{"compound": "orthorhombic TiPd", "space_group": "Pmma", "system": "at p = 9 GPa", "method": "PBEsol", "volume [Å³/atom]": 14, "observed": "TiPd (Pm-3m) at ambient pressure: volume = 16.08 Å³/atom (diffraction)"}
{"compound": "trigonal Ge2SiC", "space_group": "P3m1", "system": "+1.5% isotropic strain within the (0001) plane", "method": "PBE", "volume [Å³/atom]": 17}
{"compound": "rhombohedral RbLaS2", "space_group": "R-3m", "system": "-0.8% strain applied along the [0001] axis", "method": "PBEsol", "volume [Å³/atom]": 30, "observed": "unstrained RbLaS2 (R-3m): volume = 30.54 Å³/atom (293 K, diffraction)"}
{"compound": "tetragonal Fe2Au3", "space_group": "I4/mmm", "method": "MACE-MPA-0 (machine-learned potential)", "volume [Å³/atom]": 16}
{"compound": "rhombohedral Nb5C2N3", "space_group": "R-3m", "system": "+2.4% isotropic strain within the (0001) plane", "method": "PBEsol", "volume [Å³/atom]": 11}
{"compound": "orthorhombic LiGaS2", "space_group": "Fdd2", "method": "PBEsol", "volume [Å³/atom]": 20, "observed": "LiGaS2 (Pna21): volume = 20.01 Å³/atom (diffraction)"}
{"compound": "rhombohedral ScB2N3", "space_group": "R32", "method": "rVV10", "volume [Å³/atom]": 11}
{"compound": "CdHgS2", "space_group": "P3m1", "method": "PBE+D3(BJ)", "volume [Å³/atom]": 26}